Simulation summary

BPS4 (I222) (+2.4% biaxial strain in the (001) plane) was studied in r²SCAN+D3(BJ) (remark: without LO-TO splitting), where its highest zone-center phonon frequency equals 719 cm-1.

LaFe₃Si₂ (P6/mmm, No. 191) was studied in PET-OMat-S (machine-learned potential) (remark: not the ground state; without LO-TO splitting), where its highest zone-center phonon frequency equals 413 cm-1.

LiCaAgAl (F4̄3m, No. 216) was studied in PET-OMAD-S (machine-learned potential) (remark: without LO-TO splitting), where its highest zone-center phonon frequency equals 312 cm-1.

LaAl2Ge2 (P-3m1) (-0.75% biaxial strain in the (0001) plane) was studied in PBE (remark: without LO-TO splitting), where its highest zone-center phonon frequency equals 284 cm-1.

When SiO2 (P42/mnm) is measured, the highest zone-centre phonon is 966.2 cm⁻¹ (Raman). SiO2 (Fd-3m) was studied in Vashishta (force field) (remark: without LO-TO splitting), where its highest zone-center phonon frequency equals 559 cm-1.

Nb₂SC (Imm2, No. 44) was studied in SevenNet-0 (machine-learned potential) (remark: without LO-TO splitting), where its highest zone-center phonon frequency equals 489 cm-1.

SrRh2 (Fd-3m) was studied in PBEsol (remark: without LO-TO splitting), where its highest zone-center phonon frequency equals 226 cm-1.

Within PBEsol, V₂C (Fd3̄m, No. 227) (remark: without LO-TO splitting) is found to have a highest zone-center phonon frequency of 759 cm-1.

ordered Ge₀.₂₅Si₀.₇₅O₂ (Pmmm, No. 47) (sheared by +1.5% between the [001] and [100] axes) was studied in PBEsol (remark: without LO-TO splitting), where its highest zone-center phonon frequency equals 913 cm-1.

Experimentally, CaSi (Cmcm) has a highest zone-centre phonon of 355.9 cm⁻¹ (film, micro-Raman at room temperature). CrB-type CaSi was studied in PBE (remark: without LO-TO splitting), where its highest zone-center phonon frequency equals 369 cm-1.

Within SevenNet-0 (machine-learned potential), TiYAl₂O₆ (P3̄m1, No. 164) (remark: without LO-TO splitting) is found to have a highest zone-center phonon frequency of 671 cm-1.

Within PBE, KScTi2O6 (P4/mmm) (remark: without LO-TO splitting) is found to have a highest zone-center phonon frequency of 809 cm-1.